formula	space group	system	theory	remark	result	experimental value
C15 Al2Sc	-	-	PBEsol	-	density of states N(E) averaged over approximately EF ± 0.4 eV 0.550 states/eV per atom	-
tetragonal Al5AgTa2	No. 123	Cu-on-Ag substitution (CuAg), 1 in 4	revPBE	-	density of states N(E) averaged over approximately EF ± 0.4 eV 0.513 states/eV per atom	-
tetragonal PdPtFe2	No. 123	-	EAM (force field)	-	compression modulus 190 GPa	-
rhombohedral AlGaO3	No. 155	-	HSEsol	-	calculated widest gap in the density of states around EF 5.862 eV; calculated occupied-unoccupied gap 5.862 eV	AlGaO3 (alloy, R-3c): band gap = 6.45 eV (film, XPS energy-loss onset)
rhombohedral GeSb2Se2Te2	No. 160	2D form, 1 layer	HSE06	doubtful	conduction band minimum below the vacuum level 4.83 eV	-
Zr2TiSe6	-	neutral Ti vacancy in a sheet, 36-atom cell	PBE	-	WF 6.02 eV	-
tetragonal ordered In0.25Al0.75As (100) surface	No. 139	10.7 Å film	MACE-MPA-0 (machine-learned potential)	-	surface energy γ 0.24 J/m²	-
TiNbRu2	P4/mmm	(110) surface, 6.5 Å film	PBEsol	-	surface energy γ 2.58 J/m²	-
CoPtO2 delafossite (11-20) surface	-	4.3 Å film	PBE	-	mean NN distance 1.888 angstrom; geometric slab thickness excluding atomic radii 2.824 angstrom; shortest interatomic distance 1.849 angstrom	-
monoclinic ordered Hf0.5Zr0.5S2	No. 12	2D form, 2 layers	r²SCAN+D3(BJ)	-	ionization potential (IP) 6.72 eV	-
rhombohedral ordered Ga0.5Al0.5	No. 166	Si-on-Al substitution (SiAl), 1 in 16	PBE	-	a-axis lattice constant 2.910 angstrom; unit-cell parameter c 14.29 angstrom; average distance from the impurity site to the 12 nearest atoms 2.904 angstrom; relative change in volume per atom -0.087 %	-
rhombohedral GeSb2Se4	No. 160	-	rev-vdW-DF2	doubtful: the gap is so narrow that the bands may be inverted	electron band mass 0.15 m0	-